Relaxed structures from a DFT study of interstitial Pt in Sb2S3 (Pnma)

They can include metastable forms and reference structures, such as a clean host or a free molecule. Learned potentials proposed many of the starting structures, and made any amorphous part.

A periodic cell (PtS72Sb48), relaxed in r2SCAN+rVV10:
121
Lattice="0 11.4668 -11.2231 0 -11.4668 -11.2231 -11.522 0 -11.2231" pbc="T T T"
Sb -11.494 3.201 -29.579
Sb -9.551 -1.172 -28.098
Sb -11.49 -4.57 -27.303
S -7.82 1.318 -27.072
S -11.52 -2.324 -26.277
S -7.67 -2.303 -26.336
Sb -9.604 2.502 -25.759
S -9.575 -5.22 -25.545
S -9.63 6.249 -25.543
S -5.832 0.393 -24.236
S -9.602 0.511 -24.175
Sb -9.56 -3.196 -24.013
Sb -5.756 -3.221 -24.004
S -7.634 3.464 -23.455
S -11.503 -4.25 -22.778
S -7.7 7.22 -22.778
S -7.661 -4.319 -22.739
Sb -7.658 1.198 -22.492
Sb -3.841 1.058 -22.407
Sb -11.512 1.171 -22.432
Sb -9.601 -6.9 -21.594
Sb -9.607 4.571 -21.594
Sb -5.762 4.716 -21.605
S -9.579 -1.459 -21.389
S -5.744 -1.468 -21.38
S -1.939 -1.468 -21.38
S -9.621 10.007 -21.386
S -5.639 2.36 -20.813
S -2.05 2.357 -20.814
S -9.614 -9.184 -20.669
S -9.591 2.285 -20.673
Sb -11.512 -2.575 -20.172
Sb -7.685 8.892 -20.168
Sb -7.673 -2.554 -20.108
Sb -3.84 -2.57 -20.112
S -7.675 -6.277 -19.892
S -3.843 -6.257 -19.907
S -11.377 -6.21 -19.774
S -7.831 5.26 -19.773
S -3.841 5.301 -19.825
S -11.499 -0.562 -18.608
S -7.67 -0.521 -18.609
S -3.84 -0.532 -18.595
S -0.01 -0.522 -18.608
S -7.701 10.907 -18.607
Sb -7.66 -8.326 -18.375
Sb -7.712 3.206 -18.365
Sb -3.845 3.22 -18.369
S -9.578 -3.476 -17.825
S -5.765 -3.451 -17.811
S -1.918 -3.449 -17.813
S -9.629 7.991 -17.826
S -5.753 8.027 -17.843
S -9.571 -7.24 -17.061
S -5.766 -7.202 -17.124
S -1.916 -7.203 -17.123
S -9.636 4.224 -17.063
S -5.778 4.296 -17.11
S -1.91 4.302 -17.113
Sb -9.645 -1.171 -16.877
Sb -5.771 -1.167 -16.865
Sb -1.907 -1.167 -16.866
Sb -5.76 10.281 -16.817
Sb -7.718 -4.57 -16.082
Sb -7.676 6.885 -16.078
Sb -3.842 6.892 -16.095
Sb -3.843 -4.557 -16.046
S -3.841 -10.08 -15.807
S -11.392 1.31 -15.846
S -7.652 1.415 -15.757
S -3.845 1.449 -15.766
S -0.031 1.421 -15.76
S -7.683 -2.323 -15.055
S -3.841 -2.292 -15.058
S -3.841 9.167 -15.104
Sb -5.809 -9.047 -14.519
Sb -1.879 -9.046 -14.52
Sb -9.606 2.502 -14.543
Sb -5.764 2.526 -14.473
Sb -1.928 2.527 -14.477
S -5.739 -5.199 -14.268
S -1.948 -5.202 -14.262
S -5.758 6.246 -14.329
S -1.927 6.247 -14.329
S -1.851 -11.072 -13.007
S -9.607 0.51 -12.951
S -5.763 0.506 -12.96
S -1.927 0.507 -12.962
Sb -5.864 -3.068 -12.917
Sb -1.823 -3.069 -12.915
Sb -9.647 -3.193 -12.787
Sb -1.932 8.247 -12.781
S -3.843 -8.435 -12.742
S -0.05 -8.005 -12.229
S -7.676 3.431 -12.186
S -3.841 3.415 -12.184
S -0.01 3.434 -12.185
Pt -3.843 -6.305 -12.133
S -3.843 -4.057 -11.575
S -3.842 7.142 -11.524
S -0.023 7.15 -11.517
Sb -0.025 -10.27 -11.263
Sb -3.85 1.15 -11.2
Sb -7.705 1.174 -11.204
Sb -1.918 -6.753 -10.385
Sb -5.768 4.539 -10.433
Sb -1.915 4.537 -10.44
S -5.77 -1.444 -10.136
S -1.91 -1.442 -10.137
S -5.754 2.276 -9.438
S -1.93 2.276 -9.441
Sb -0.004 8.914 -8.883
Sb -3.838 -2.507 -8.81
S -0.009 5.193 -8.669
S -3.84 -0.495 -7.353
Sb -0.024 3.142 -7.156
Sb -3.84 3.187 -7.177
S -1.929 -3.44 -6.62
Sb -1.916 -1.187 -5.592
Sb -0.006 -4.581 -4.85
S -0.012 -2.302 -3.888

A periodic cell (PtS72Sb48, charge +1, atomic moments summing to 0.7 μB), relaxed in r2SCAN+rVV10:
121
Lattice="0 11.4668 -11.2231 0 -11.4668 -11.2231 -11.522 0 -11.2231" pbc="T T T"
Sb -9.56 -1.159 -28.122
Sb -11.486 -4.547 -27.338
S -7.825 1.363 -27.125
S -7.673 -2.289 -26.346
Sb -9.609 2.526 -25.806
S -9.577 -5.212 -25.565
S -9.624 6.252 -25.56
S -5.842 0.431 -24.305
S -9.612 0.539 -24.226
Sb -9.564 -3.183 -24.041
Sb -5.754 -3.196 -24.034
S -7.625 3.482 -23.474
S -11.509 3.466 -23.429
S -7.662 -4.295 -22.765
S -11.515 -4.236 -22.797
S -7.68 7.228 -22.796
Sb -3.853 1.053 -22.526
Sb -11.51 1.192 -22.452
Sb -7.672 1.2 -22.53
Sb -9.597 -6.907 -21.714
Sb -9.613 4.557 -21.716
Sb -5.762 4.66 -21.595
S -9.581 -1.435 -21.424
S -5.745 -1.439 -21.407
S -1.934 -1.44 -21.408
S -9.615 10.028 -21.421
S -5.639 2.32 -20.844
S -2.061 2.316 -20.847
S -9.643 -9.159 -20.713
S -9.568 2.306 -20.714
Sb -11.51 -2.558 -20.202
Sb -3.837 -2.558 -20.153
Sb -7.683 8.911 -20.196
Sb -7.671 -2.535 -20.149
S -7.704 -6.248 -19.956
S -11.505 5.22 -19.953
S -11.514 -6.224 -19.882
S -3.843 -6.231 -19.941
S -7.702 5.241 -19.873
S -3.846 5.274 -19.821
S -11.477 -0.558 -18.621
S -7.678 -0.512 -18.632
S -3.839 -0.525 -18.617
S 0 -0.509 -18.636
S -7.707 10.918 -18.625
Sb -7.689 -8.291 -18.45
Sb -7.67 3.184 -18.39
Sb -3.846 3.198 -18.353
Sb -0.021 3.183 -18.392
S -5.754 8.047 -17.862
S -9.558 -3.484 -17.82
S -5.766 -3.445 -17.834
S -1.911 -3.443 -17.84
S -9.633 7.995 -17.836
S -9.635 -7.186 -17.173
S -5.788 -7.182 -17.182
S -1.899 -7.183 -17.18
S -9.581 4.273 -17.167
S -5.765 4.29 -17.11
S -1.926 4.294 -17.113
Sb -9.63 -1.164 -16.895
Sb -5.762 -1.164 -16.893
Sb -1.903 -1.163 -16.895
Sb -5.758 10.297 -16.835
Sb -7.718 -4.548 -16.109
Sb -7.675 6.897 -16.082
Sb -3.841 6.913 -16.11
Sb -3.838 -4.558 -16.047
S -3.844 -10.034 -15.861
S -11.388 1.356 -15.901
S -7.659 1.445 -15.799
S -0.035 1.447 -15.806
S -3.845 1.457 -15.767
S -7.662 -2.321 -15.057
S -3.836 -2.28 -15.088
S -0.005 -2.315 -15.07
S -3.836 9.187 -15.119
Sb -5.812 -8.997 -14.589
Sb -1.879 -8.997 -14.595
Sb -9.606 2.524 -14.583
Sb -5.764 2.552 -14.5
Sb -1.927 2.552 -14.504
S -1.959 -5.193 -14.26
S -5.751 6.26 -14.342
S -1.934 6.258 -14.338
S -5.688 -5.208 -14.239
S -1.853 -11.032 -13.076
S -9.606 0.536 -13.001
S -5.781 0.537 -12.977
S -1.911 0.539 -12.979
Sb -5.853 -3.053 -12.922
Sb -1.821 -3.049 -12.93
S -3.846 -8.382 -12.784
Sb -9.635 -3.184 -12.813
Sb -1.923 8.271 -12.809
S -0.075 -7.98 -12.241
S -3.845 3.443 -12.223
S -7.702 3.463 -12.207
Pt -3.845 -6.24 -12.137
S -3.83 -4.012 -11.559
S -3.84 7.176 -11.543
S -0.015 7.171 -11.539
Sb -0.024 -10.269 -11.306
Sb -7.715 1.191 -11.226
Sb -3.85 1.186 -11.226
Sb -5.764 4.578 -10.462
Sb -1.919 4.577 -10.461
Sb -1.929 -6.818 -10.384
S -5.765 -1.421 -10.147
S -1.903 -1.417 -10.144
S -5.768 2.307 -9.476
S -1.923 2.306 -9.475
Sb -0.001 8.931 -8.922
Sb -3.834 -2.493 -8.809
S -3.832 -0.475 -7.363
Sb -3.843 3.204 -7.209
Sb 0.001 3.173 -7.23
S -1.92 -3.424 -6.635
Sb -1.906 -1.176 -5.607
Sb -0.007 -4.573 -4.848
S -0.003 -2.293 -3.891

A periodic cell (PtS72Sb48, charge +3, atomic moments summing to 0.8 μB), relaxed in r2SCAN+rVV10:
121
Lattice="0 11.4668 -11.2231 0 -11.4668 -11.2231 -11.522 0 -11.2231" pbc="T T T"
Sb -11.434 -2.451 -31.152
Sb -11.513 3.178 -29.567
Sb -9.534 -1.102 -28.166
S -7.713 1.441 -27.1
S -11.497 1.474 -26.997
S -7.739 -2.259 -26.424
S -11.513 -2.238 -26.404
Sb -9.577 2.567 -25.756
S -9.629 -5.187 -25.568
S -9.582 6.281 -25.541
S -5.769 0.458 -24.545
S -9.576 0.516 -24.251
Sb -9.607 -3.196 -23.99
Sb -5.779 -3.188 -24.028
S -11.476 3.433 -23.476
S -7.573 3.39 -23.464
Sb -3.808 1.163 -23.343
S -7.698 -4.294 -22.761
S -7.671 7.139 -22.752
Sb -7.735 1.144 -22.479
Sb -11.398 -10.287 -22.426
Sb -9.6 -6.934 -21.767
Sb -9.452 4.521 -21.766
Sb -5.63 4.42 -21.631
S -9.606 -1.451 -21.412
S -5.758 -1.461 -21.378
S -2.275 -1.242 -21.402
S -9.568 9.992 -21.382
Pt -3.808 0.536 -20.915
S -9.627 -9.225 -20.765
S -9.501 2.219 -20.796
S -5.627 2.098 -20.594
S -1.894 2.223 -20.556
Sb -7.625 8.898 -20.172
Sb -3.885 -2.651 -20.079
Sb -7.713 -2.532 -20.098
S -7.701 -6.274 -19.993
S -3.798 -6.231 -19.972
S -7.545 5.072 -19.982
S -11.407 5.2 -20
S -11.52 -6.288 -19.946
S -3.807 5.195 -19.87
S -3.895 -0.497 -18.696
S -7.615 10.962 -18.683
S -7.724 -0.508 -18.595
S -0.033 -0.371 -18.61
Sb -7.707 -8.269 -18.459
Sb -11.424 3.191 -18.479
Sb -7.634 3.113 -18.31
Sb -3.807 3.19 -18.303
S -9.707 8.146 -18.087
S -9.621 -3.442 -17.859
S -1.931 -3.385 -17.865
S -5.744 8.025 -17.88
S -5.776 -3.414 -17.844
S -5.756 -7.21 -17.226
S -9.578 -7.134 -17.156
S -9.538 4.313 -17.183
S -5.767 4.297 -17.095
S -1.877 4.315 -17.098
Sb -9.668 -1.168 -16.892
Sb -5.742 10.305 -16.924
Sb -5.895 -1.187 -16.782
Sb -1.854 -1.166 -16.784
Sb -3.811 6.93 -16.178
Sb -11.51 -4.565 -16.074
Sb -7.715 -4.568 -16.07
Sb -0.04 -4.557 -16.08
Sb -3.877 -4.537 -16.083
S -3.803 -9.949 -15.968
Sb -7.645 6.891 -16.037
S -11.426 1.436 -15.876
S -7.655 1.452 -15.763
S -3.817 1.478 -15.771
S -7.683 -2.263 -15.123
S -3.837 -2.286 -15.088
S -3.857 9.156 -15.118
Sb -5.765 -8.805 -14.832
Sb -1.841 -8.803 -14.83
Sb -9.577 2.546 -14.506
Sb -5.724 2.581 -14.51
Sb -1.902 2.582 -14.501
S -5.766 -5.223 -14.358
S -1.889 -5.209 -14.373
S -1.934 6.24 -14.358
S -5.826 6.268 -14.363
S -1.843 -10.99 -13.316
S -9.576 0.508 -12.999
S -5.724 0.524 -13.017
S -1.906 0.52 -13.027
Sb -1.95 8.269 -12.91
Sb -5.756 -3.211 -12.784
Sb -1.922 -3.195 -12.783
Sb -9.622 -3.18 -12.734
S -3.787 -7.963 -12.485
S -0.024 -8.062 -12.225
S -7.663 3.426 -12.232
S -3.807 3.449 -12.243
S -3.822 -4.342 -11.576
S -3.884 7.161 -11.598
S 0 -4.321 -11.539
S -0.049 7.231 -11.544
Sb -7.615 1.139 -11.274
Sb -3.811 1.175 -11.267
Sb -0.007 1.151 -11.289
Sb -5.721 4.57 -10.496
Sb -1.827 4.581 -10.504
Sb -1.882 -6.961 -10.363
S -5.71 -1.463 -10.239
S -1.906 -1.462 -10.233
S -5.732 2.303 -9.491
S -1.867 2.314 -9.501
Sb -3.822 -2.56 -8.953
Sb -0.003 -2.564 -8.953
S -3.814 -0.532 -7.439
S -0.032 -0.54 -7.42
Sb -3.799 3.156 -7.347
S -1.922 -3.461 -6.618
S -1.84 4.26 -6.011
Sb -1.934 -1.179 -5.65
S -0.016 -2.297 -3.864

A periodic cell (PtS72Sb48, charge -2), relaxed in r2SCAN+rVV10:
121
Lattice="0 11.4668 -11.2231 0 -11.4668 -11.2231 -11.522 0 -11.2231" pbc="T T T"
S -11.502 -0.527 -29.816
Sb -9.496 -1.187 -28.108
Sb -11.468 -4.567 -27.296
S -11.504 1.428 -27.002
S -7.697 1.418 -27.049
S -7.658 -2.324 -26.337
Sb -9.572 2.585 -25.877
S -9.621 -5.205 -25.542
S -9.518 6.189 -25.45
S -9.571 0.595 -24.258
S -5.775 0.464 -24.202
Sb -5.743 -3.209 -24.06
Sb -9.514 -3.1 -24.03
S -11.455 -8.025 -23.539
S -7.687 3.501 -23.446
S -11.508 -4.204 -22.859
S -7.738 -4.32 -22.723
S -11.499 7.183 -22.711
S -7.647 7.157 -22.724
Sb -7.763 1.081 -22.488
Sb -3.847 1.263 -22.399
Sb -5.919 4.524 -21.86
Sb -9.469 -6.951 -21.845
S -9.238 -1.266 -21.731
Sb -9.66 4.57 -21.657
S -5.704 -1.428 -21.372
S -1.926 -1.448 -21.362
S -9.671 10.048 -21.372
S -9.64 -9.12 -20.661
S -9.65 2.272 -20.729
S -5.734 2.365 -20.664
S -1.928 2.436 -20.703
Sb -7.7 -2.531 -20.331
Sb -7.678 8.937 -20.337
Sb -3.829 -2.556 -20.103
S -7.646 -6.277 -19.96
S -7.736 5.192 -19.961
S -3.819 -6.298 -19.925
S -11.516 -6.199 -19.802
S -3.855 5.276 -19.799
S -7.784 -0.57 -18.614
S -3.873 -0.527 -18.595
S -7.596 10.888 -18.607
Sb -3.833 3.134 -18.452
Sb -0.031 3.127 -18.456
Sb -7.668 -8.31 -18.441
Sb -7.717 3.159 -18.44
S -9.7 -3.558 -17.77
S -5.793 -3.468 -17.823
S -1.93 -3.424 -17.844
S -5.679 7.907 -17.767
S -9.588 7.996 -17.819
S -9.58 -7.228 -17.177
S -5.752 -7.194 -17.159
S -5.802 4.24 -17.176
S -9.636 4.27 -17.162
S -1.932 -7.181 -17.135
S -1.925 4.2 -17.111
Sb -9.716 -1.255 -16.911
Sb -5.88 -1.183 -16.896
Sb -1.922 -1.171 -16.875
Sb -5.663 10.212 -16.909
Sb -7.734 -4.59 -16.086
Sb -3.914 -4.564 -16.07
Sb -7.66 6.866 -16.081
Sb -3.872 6.805 -15.958
S -7.684 1.42 -15.823
S -3.873 1.43 -15.781
S -3.84 -10.01 -15.74
S -7.725 -2.318 -15.114
S -3.847 -2.294 -15.082
S -0.015 -2.298 -15.081
S -11.479 -2.414 -14.905
S -3.904 9.045 -14.9
Sb -5.807 2.58 -14.646
Sb -1.929 -8.916 -14.455
Sb -1.93 2.562 -14.547
Sb -5.748 -8.957 -14.423
Sb -9.638 2.508 -14.427
S -5.764 -5.202 -14.317
S -1.932 -5.219 -14.332
S -1.928 6.146 -14.173
S -5.87 6.182 -14.23
Sb -1.928 -3.098 -13.042
S -9.617 0.462 -12.987
S -1.934 0.526 -13.049
S -5.81 0.587 -13.038
S -1.933 -10.92 -12.934
Sb -9.641 -3.201 -12.834
Sb -5.864 -3.103 -12.82
Sb -1.933 8.239 -12.798
S -3.933 -8.026 -12.317
S -3.839 3.447 -12.261
S -0.028 3.448 -12.258
S -7.703 3.496 -12.221
S -3.871 -4.198 -11.636
S -3.883 7.177 -11.492
Sb -7.644 1.087 -11.271
Sb -3.855 1.186 -11.275
Sb -0.037 1.189 -11.273
Sb -0.04 -10.207 -11.181
S -6.13 -1.265 -10.496
Sb -1.93 4.545 -10.518
Sb -5.721 4.568 -10.437
Sb -1.929 -6.468 -10.277
S -1.932 -1.356 -10.336
S -5.735 2.268 -9.513
S -1.931 2.265 -9.545
Sb -3.676 -2.807 -9.302
Sb -0.189 -2.809 -9.299
Sb -0.022 8.911 -8.881
S -0.044 5.171 -8.702
Pt -1.934 -4.486 -8.421
S -3.742 -0.683 -7.387
S -0.123 -0.691 -7.388
Sb -3.843 3.156 -7.14
Sb -0.022 3.154 -7.147
S -1.933 -3.557 -6.202
Sb -1.932 -1.087 -5.694
Sb 0.001 -4.663 -4.721
S -0.023 1.456 -4.523

A periodic cell (PtS72Sb48, charge -1, atomic moments summing to 0.6 μB), relaxed in r2SCAN+rVV10:
121
Lattice="0 11.4668 -11.2231 0 -11.4668 -11.2231 -11.522 0 -11.2231" pbc="T T T"
S -11.486 -0.511 -29.824
Sb -9.53 -1.172 -28.11
Sb -11.475 -4.55 -27.3
S -7.683 1.451 -27.052
S -11.497 1.465 -27.012
S -7.655 -2.299 -26.331
Sb -9.578 2.597 -25.834
S -9.62 -5.187 -25.545
S -9.499 6.209 -25.45
S -9.567 0.6 -24.259
S -5.775 0.508 -24.242
Sb -5.75 -3.183 -24.044
Sb -9.555 -3.107 -24.007
S -11.486 -8.034 -23.507
S -7.664 3.499 -23.454
S -7.736 -4.293 -22.728
S -11.483 7.206 -22.719
S -7.622 7.176 -22.73
Sb -7.747 1.122 -22.478
Sb -3.864 1.19 -22.468
Sb -9.5 -6.925 -21.813
Sb -5.887 4.542 -21.83
S -9.314 -1.264 -21.669
Sb -9.646 4.59 -21.69
S -5.718 -1.404 -21.387
S -1.916 -1.429 -21.364
S -9.635 10.064 -21.388
S -1.911 2.295 -20.75
S -9.628 -9.124 -20.688
S -9.624 2.295 -20.744
S -5.723 2.357 -20.687
Sb -7.709 -2.497 -20.312
Sb -7.649 8.973 -20.305
Sb -3.831 -2.533 -20.118
S -7.655 -6.255 -19.977
S -7.714 5.214 -19.976
S -3.822 -6.266 -19.947
S -3.737 5.251 -19.912
S -7.765 -0.546 -18.609
S -3.869 -0.507 -18.599
S -7.598 10.92 -18.604
Sb -7.672 -8.285 -18.465
Sb -7.682 3.182 -18.468
Sb -3.817 3.184 -18.413
Sb -0.01 3.185 -18.43
S -1.918 -3.406 -17.859
S -9.678 -3.542 -17.779
S -5.781 -3.451 -17.83
S -5.683 7.928 -17.776
S -9.58 8.016 -17.83
S -9.589 -7.18 -17.199
S -5.751 -7.18 -17.181
S -1.92 -7.175 -17.16
S -9.609 4.284 -17.18
S -5.766 4.296 -17.205
S -1.911 4.264 -17.101
Sb -9.664 -1.249 -16.901
Sb -5.829 -1.169 -16.891
Sb -1.913 -1.16 -16.862
Sb -5.694 10.219 -16.89
Sb -7.684 -4.57 -16.086
Sb -3.879 -4.548 -16.085
Sb -7.68 6.896 -16.081
Sb -11.473 -4.65 -15.929
Sb -3.885 6.822 -15.935
S -3.835 -10.012 -15.786
S -7.675 1.459 -15.831
S -3.865 1.476 -15.793
S -7.706 -2.299 -15.112
S -3.833 -2.275 -15.106
S -0.004 -2.275 -15.103
S -11.478 -2.392 -14.916
S -3.883 9.077 -14.916
Sb -5.789 2.599 -14.598
Sb -5.759 -8.936 -14.517
Sb -1.918 -8.919 -14.51
Sb -9.605 2.531 -14.509
Sb -1.919 2.584 -14.537
S -5.74 -5.188 -14.326
S -1.92 -5.207 -14.338
S -5.862 6.21 -14.229
S -1.92 6.171 -14.179
S -1.921 -10.942 -12.994
Sb -1.921 -3.121 -12.961
S -9.589 0.497 -13.03
S -1.927 0.546 -13.045
S -5.791 0.594 -13.041
Sb -9.611 -3.181 -12.82
Sb -5.81 -3.114 -12.803
Sb -1.919 8.264 -12.808
S -3.875 -8.033 -12.281
S -3.831 3.465 -12.266
S -0.011 3.461 -12.268
S -7.701 3.505 -12.228
S -3.837 -4.21 -11.601
S -0.006 -4.219 -11.601
S -3.875 7.208 -11.496
Sb -0.001 -10.281 -11.259
Sb -7.634 1.131 -11.266
Sb -3.846 1.2 -11.276
Sb -0.02 1.2 -11.273
Sb -1.923 -6.866 -10.473
Sb -5.736 4.588 -10.484
Sb -1.928 4.582 -10.51
S -6.047 -1.254 -10.441
S -1.923 -1.363 -10.308
S -5.746 2.299 -9.526
S -1.923 2.296 -9.547
Sb -3.7 -2.728 -9.188
Sb -0.164 -2.75 -9.181
Sb 0.001 8.93 -8.898
S -0.08 -6.221 -8.691
S -0.02 5.197 -8.719
Pt -1.948 -4.437 -8.333
S -3.739 -0.668 -7.396
S -0.103 -0.677 -7.403
Sb -3.836 3.183 -7.187
Sb -0.002 3.176 -7.176
S -1.917 -3.531 -6.201
Sb -1.918 -1.067 -5.69
S -0.002 1.457 -4.568

A periodic cell (PtS36Sb24, charge +4), relaxed in r2SCAN+rVV10 with forces of up to 0.11 eV/Å left:
61
Lattice="0 0 -11.2231 0 -11.4668 0 -11.522 0 0" pbc="T T T"
Sb -11.444 -10.373 -11.204
Sb -9.578 -7.005 -10.524
Sb -5.675 -7.082 -10.313
Sb -1.961 -7.063 -10.289
S -9.639 -1.473 -10.083
S -5.484 -1.31 -10.104
S -2.221 -1.327 -10.098
Pt -3.842 -11.045 -9.633
S -9.599 -9.334 -9.549
S -5.642 -9.424 -9.257
Sb -3.861 -3.05 -9.34
S -2.02 -9.428 -9.25
S -7.627 -6.421 -8.737
S -0.03 -6.406 -8.718
Sb -11.515 -2.476 -8.709
Sb -7.754 -2.467 -8.691
S -3.826 -6.305 -8.58
S -7.68 -0.4 -7.343
S -0.048 -0.407 -7.342
S -3.857 -0.162 -7.259
Sb -3.811 -8.407 -7.015
Sb -11.451 -8.347 -7.034
Sb -7.705 -8.349 -7.027
S -9.613 -3.306 -6.853
S -5.761 -3.368 -6.635
S -1.943 -3.369 -6.628
S -9.568 -7.118 -5.895
S -5.814 -7.197 -5.834
S -1.808 -7.207 -5.829
Sb -9.627 -1.084 -5.634
Sb -5.786 -1.11 -5.617
Sb -1.936 -1.108 -5.62
Sb -3.846 -4.467 -5.002
Sb -7.649 -4.558 -4.791
Sb -0.035 -4.548 -4.787
S -3.87 -9.858 -4.551
S -11.463 -10.018 -4.538
S -7.754 -10.02 -4.545
S -3.858 -2.288 -3.877
S -11.52 -2.241 -3.89
S -7.698 -2.248 -3.887
Sb -1.863 -8.763 -3.416
Sb -5.841 -8.742 -3.435
Sb -9.61 -8.898 -3.215
S -1.921 -5.206 -3.15
S -9.607 -5.166 -3.084
S -5.77 -5.208 -3.148
S -1.866 -11.06 -2.046
S -5.823 -11.049 -2.034
S -9.596 -11.002 -1.751
Sb -5.843 -3.171 -1.703
Sb -1.841 -3.177 -1.7
Sb -9.603 -3.193 -1.469
S -3.832 -8.022 -1.198
Sb -3.838 -10.364 -0.864
S -7.629 -8.117 -0.927
S -0.044 -8.126 -0.946
S -3.832 -4.335 -0.383
S -7.63 -4.268 -0.29
S -0.044 -4.269 -0.276
Sb -7.75 -10.39 -0.006

A periodic cell (PtS72Sb48, charge +4), relaxed in r2SCAN+rVV10:
121
Lattice="0 11.4668 -11.2231 0 -11.4668 -11.2231 -11.522 0 -11.2231" pbc="T T T"
Sb -11.444 3.195 -29.682
Sb -9.594 -1.142 -28.121
Sb -11.5 -4.655 -27.13
S -11.448 1.424 -27.096
S -7.686 1.441 -26.947
S -7.683 -2.246 -26.394
S -11.472 -2.327 -26.299
Sb -9.61 2.536 -25.721
S -9.54 -5.22 -25.497
S -9.64 6.246 -25.487
S -9.581 0.482 -24.216
S -5.736 0.514 -24.209
Sb -9.548 -3.195 -23.965
Sb -5.74 -3.215 -23.982
S -11.479 -8.05 -23.43
S -7.702 3.413 -23.435
S -7.618 -4.362 -22.737
S -7.66 7.284 -22.747
Sb -11.394 1.107 -22.456
Sb -7.627 1.14 -22.452
Sb -3.823 1.182 -22.491
Sb -9.454 -6.966 -21.756
Sb -9.721 4.494 -21.759
Sb -5.819 4.586 -21.704
S -5.702 -1.468 -21.459
S -1.961 -1.465 -21.46
S -9.659 9.968 -21.35
S -9.529 -1.509 -21.346
S -9.51 -9.263 -20.767
S -9.665 2.197 -20.768
S -5.772 2.321 -20.701
S -1.883 2.324 -20.695
Sb -7.593 -2.585 -20.163
Sb -3.829 -2.582 -20.174
S -11.415 -6.262 -19.981
S -7.759 5.208 -19.983
S -3.832 5.231 -19.969
S -7.548 -6.427 -19.946
Sb -11.362 -2.54 -19.884
Sb -7.814 8.933 -19.889
S -3.829 -6.313 -19.785
S -3.834 -0.552 -18.638
S -7.591 -0.546 -18.643
S -0.072 -0.542 -18.641
S -11.496 -0.421 -18.596
Sb -3.823 3.165 -18.557
S -7.691 11.051 -18.603
Sb -7.726 3.201 -18.464
Sb -7.651 -8.375 -18.216
Sb -11.513 3.097 -18.223
S -9.514 8.102 -18.051
S -9.659 -3.364 -18.05
S -5.764 8.064 -17.866
S -5.738 -3.482 -17.816
S -1.926 -3.481 -17.813
S -5.791 4.263 -17.218
S -1.863 4.263 -17.219
S -9.557 -7.152 -17.147
S -9.609 4.322 -17.145
S -5.783 -7.187 -17.035
S -1.865 -7.187 -17.04
Sb -5.745 -1.177 -16.903
Sb -1.92 -1.174 -16.904
Sb -9.584 -1.141 -16.898
Sb -5.758 10.328 -16.861
Sb -3.836 -4.511 -16.257
Sb -7.595 6.924 -16.097
Sb -3.829 6.95 -16.135
S -3.832 1.52 -15.965
Sb -7.68 -4.657 -15.9
S -7.734 1.417 -15.87
S -3.829 -9.959 -15.694
S -11.495 1.44 -15.731
S -11.494 -2.248 -15.161
S -3.833 -2.353 -15.077
S -7.713 -2.326 -15.071
S -3.834 9.2 -15.135
Sb -5.794 2.659 -14.825
Sb -1.871 2.66 -14.83
Sb -9.577 2.532 -14.504
Sb -5.752 -8.875 -14.431
Sb -1.91 -8.875 -14.434
S -5.748 6.266 -14.388
S -1.914 6.264 -14.387
S -5.79 -5.246 -14.292
S -1.873 -5.238 -14.299
S -5.801 0.439 -13.33
S -1.851 0.438 -13.336
S -1.913 -10.952 -12.988
Sb -5.837 -3.134 -12.962
Sb -1.828 -3.133 -12.962
S -9.598 0.485 -12.989
Sb -1.926 8.251 -12.757
Sb -9.638 -3.193 -12.732
S -3.828 3.464 -12.509
S -3.825 -8.011 -12.251
Sb -3.825 1.134 -12.161
S -7.579 3.361 -12.187
S -0.079 3.355 -12.19
S -3.83 -4.253 -11.604
S -3.833 7.089 -11.571
S 0.001 -4.176 -11.52
S -0.046 7.103 -11.507
Sb -0.024 -10.329 -11.23
Sb -7.78 1.112 -11.23
Sb -1.832 -6.881 -10.481
Sb -5.646 4.396 -10.317
Sb -2.007 4.399 -10.304
S -5.464 -1.245 -10.163
S -2.176 -1.242 -10.161
Pt -3.825 0.465 -9.704
Sb -3.819 -2.904 -9.345
S -5.632 2.053 -9.303
S -2.019 2.054 -9.287
Sb -0.065 8.888 -8.94
S -0.098 5.044 -8.719
S -3.83 -0.321 -7.355
Sb -3.821 3.097 -6.978
S -1.899 -3.407 -6.629
Sb -1.898 -1.146 -5.623
Sb -0.06 -4.544 -4.862

A periodic cell (PtS36Sb24, charge +4), relaxed in r2SCAN+rVV10 with forces of up to 0.21 eV/Å left:
61
Lattice="0 0 -11.2231 0 -11.4668 0 -11.522 0 0" pbc="T T T"
Sb -7.737 -10.268 -11.022
Sb -5.794 -6.961 -10.369
Sb -9.638 -6.949 -10.368
S -1.944 -1.782 -10.35
Sb -1.955 -6.764 -10.256
S -9.606 -1.533 -10.195
S -5.752 -1.547 -10.215
Pt -1.939 -11.138 -9.455
S -9.731 -9.289 -9.468
S -5.694 -9.3 -9.471
Sb -11.438 -2.78 -8.968
Sb -3.916 -2.812 -8.999
Sb -7.678 -2.635 -8.926
S -1.942 -8.886 -8.843
S -7.707 -6.368 -8.62
S -11.448 -6.2 -8.553
S -3.965 -6.213 -8.555
S -0.301 -0.42 -7.86
S -3.557 -0.465 -7.841
S -7.652 -0.53 -7.456
Sb -11.484 -8.251 -7.02
Sb -7.694 -8.299 -6.993
Sb -3.907 -8.256 -7.012
S -5.669 -3.403 -6.757
S -9.669 -3.335 -6.763
S -1.891 -3.463 -6.688
S -1.934 -7.189 -5.794
S -9.48 -7.162 -5.68
S -5.897 -7.165 -5.676
Sb -9.45 -1.163 -5.658
Sb -5.804 -1.213 -5.699
Sb -1.898 -1.185 -5.741
Sb -11.454 -4.504 -4.938
Sb -3.784 -4.528 -4.943
Sb -7.613 -4.614 -4.829
S -3.905 -10.026 -4.524
S -0.037 -10.022 -4.536
S -7.723 -10.114 -4.269
S -7.629 -2.083 -4.083
S -11.499 -2.228 -3.96
S -3.811 -2.246 -3.968
Sb -1.965 -8.885 -3.357
Sb -9.681 -8.866 -3.243
Sb -5.769 -8.878 -3.217
S -1.878 -5.216 -3.22
S -5.777 -5.106 -3.157
S -9.501 -5.071 -3.15
S -1.954 -10.978 -1.809
Sb -1.869 -3.188 -1.82
S -9.778 -10.969 -1.642
S -5.642 -10.977 -1.621
Sb -9.523 -3.121 -1.458
Sb -5.759 -3.144 -1.465
S -7.714 -8.071 -0.903
S -3.724 -7.966 -0.818
S -0.178 -7.956 -0.821
S -11.464 -4.304 -0.419
S -3.793 -4.306 -0.406
S -7.638 -4.357 -0.275
Sb -3.849 -10.259 -0.09
Sb -0.079 -10.258 -0.129
